DFT results

1. BaSrNb2O6 in Fm-3m, at 10 GPa: PET-OMat-S (machine-learned potential) lowest optical phonon at the zone centre (negative if imaginary) 25.41 cm⁻¹
2. 3R-TaSe2: HSE06+D3(BJ) volume 20.4 Å³/atom; vs experimental value: TaSe2 (P63/mmc): volume 21.67 Å³/atom (diffraction)
3. orthorhombic CdLiRbSeS in #20: r2SCAN meta-GGA mean distance from Se to its 4 nearest neighbours 2.666 Å
4. rhombohedral Mg3S2Se in #160: r2SCAN meta-GGA static permittivity 6.5
5. NbTaSi2C4 in P3m1: HSE06 hybrid DFT volume 12.2 Å³/atom
6. rhombohedral Pd3PtSr2 in #166: DFT (PBEsol) (remark: without LO-TO splitting) top optical phonon 221 cm-1
7. tetragonal B3As2Sb in #119, biaxially strained by +2% in the (001) plane: evGW0@r²SCAN computed smallest direct gap 1.332 eV
8. tetragonal SiSe2 in #122: DFT (PBEsol) computed smallest direct gap 2.343 eV